Calculated properties

AgAu7CuSn2 in Cm, -0.75% uniaxial strain parallel to [100]
functional: r2SCAN meta-GGA
average volume per atom: 18.7 A^3/atom

HgZn3S2Se2 in Pmm2
functional: HSE12s
average volume per atom: 22.9 A^3/atom

Ta2RuC in P6_3/mmc, at 15 GPa
functional: HSE06 hybrid DFT
average volume per atom: 13.0 A^3/atom

C6H4S4 in P21/c, at 1.5 GPa
functional: HSE06+D3(BJ)
average volume per atom: 12.3 A^3/atom
lab value: C6H4S4 (P21/c) at ambient pressure: volume = 13.96 Å³/atom (150 K, diffraction)

PtNiCu2Al6 in P3m1, +0.5% biaxial strain in the (0001) plane
functional: PET-OMat-S (machine-learned potential)
average volume per atom: 15.1 A^3/atom

MgLu3Rh3Cu2 in Amm2, +0.8% biaxial strain in the (001) plane
functional: r2SCAN meta-GGA
average volume per atom: 18.0 A^3/atom

AgCu2LaBi2 in P-3m1
functional: r2SCAN meta-GGA
average volume per atom: 22.8 A^3/atom

Ti6Ga2C in Fm-3m
functional: r2SCAN meta-GGA
remark: doubtful
average volume per atom: 15.2 A^3/atom

Hf5TaAg2 in P-4m2
functional: HSE06 hybrid DFT
average volume per atom: 20.2 A^3/atom

Nb5Si3 in I4/mcm, at 12 GPa
functional: HSE06 hybrid DFT
average volume per atom: 15.1 A^3/atom
lab value: Nb5Si3 (I4/mcm) at ambient pressure: volume = 16.03 Å³/atom (diffraction)

Li2AgAsI6 in R-3
functional: SevenNet-l3i5 (machine-learned potential)
average volume per atom: 32.5 A^3/atom

C14H12O8S4 in P-1, +0.5% uniaxial strain along [001]
functional: rVV10
remark: doubtful: the cell isn't fully relaxed
average volume per atom: 11.0 A^3/atom
lab value: unstrained C14H12O8S4 (P-1): volume = 11.43 Å³/atom (100 K, diffraction)

Ti4S2Se5Te in P3m1
functional: rev-vdW-DF2
average volume per atom: 21.4 A^3/atom

KAg2PCl6 in R3, (0001) biaxial strain, ε = +1%
functional: r2SCAN meta-GGA
average volume per atom: 27.9 A^3/atom

Pt4AuNi5 in P4/mmm
functional: DFT (PBEsol)
average volume per atom: 13.0 A^3/atom

HgPb2ZnSeTe3 in Pmm2
functional: HSE06 hybrid DFT
average volume per atom: 37.6 A^3/atom

Rb4In4As3P in P1
functional: r2SCAN meta-GGA
average volume per atom: 32.8 A^3/atom

C18H4Cl4As4S4 in P-1, at 1 GPa
functional: SCAN+rVV10
average volume per atom: 14.7 A^3/atom

Ti3NiGe2Si2 in Pmm2
functional: DFT (PBEsol)
average volume per atom: 14.5 A^3/atom

MnSe in P6_3/mmc, parallel spins
functional: r2SCAN meta-GGA
remark: doubtful: it relaxed to a cell whose proportions differ from the given one's by over 8%
average volume per atom: 20.6 A^3/atom
lab value: MnSe (P63mc): volume = 24.70 Å³/atom (diffraction)

BaRh3Sn2 in P6/mmm, (11-20) biaxial strain, ε = -3%
functional: r²SCAN+SOC
average volume per atom: 20.4 A^3/atom

NaMgSb in P4/nmm, -1% uniaxial strain parallel to [110]
functional: LAK
average volume per atom: 27.6 A^3/atom
lab value: unstrained NaMgSb (P4/nmm): volume = 27.57 Å³/atom (diffraction)

Hf5Ga3 in P63/mcm, +1.6% biaxial strain in the (0001) plane
functional: optB86b-vdW
average volume per atom: 19.7 A^3/atom
lab value: unstrained Hf5Ga3 (P63/mcm): volume = 19.48 Å³/atom (diffraction)

stannite-type Cu2HgSnTe4, -1.2% uniaxial strain parallel to [001]
functional: DFT (PBEsol)
average volume per atom: 29.5 A^3/atom

MgIn2SiSn2 in Ibam
functional: PET-OMat-S (machine-learned potential)
remark: doubtful: it relaxed to a cell whose proportions differ from the given one's by over 8%
average volume per atom: 26.3 A^3/atom

SiO2 in P6322, -3% uniaxial strain along [1-100]
functional: DFT (PBEsol)
remark: doubtful: the cell's symmetry or starting geometry may have kept it from a lower structure
average volume per atom: 15.5 A^3/atom
lab value: unstrained SiO2 (P3121): volume = 12.58 Å³/atom (diffraction)

PbO in F-43m
functional: r²SCAN+rVV10
average volume per atom: 21.7 A^3/atom
lab value: PbO (P4/nmm): volume = 19.84 Å³/atom (diffraction)

Cr5NiTe8 in P2/m, (001) biaxial strain, ε = -1%
functional: MACE-MPA-0 (machine-learned potential)
average volume per atom: 23.7 A^3/atom

LiLu2RuO6 in C2/m
functional: SevenNet-l3i5 (machine-learned potential)
average volume per atom: 11.7 A^3/atom

CoNi3Fe2 in P3m1
functional: DFT (PBEsol)
average volume per atom: 10.7 A^3/atom

In2GaN3 in P-4m2
functional: r2SCAN meta-GGA
average volume per atom: 14.1 A^3/atom

Al5As3Se3 in Pmm2, at 2 GPa
functional: SevenNet-0 (machine-learned potential)
average volume per atom: 23.6 A^3/atom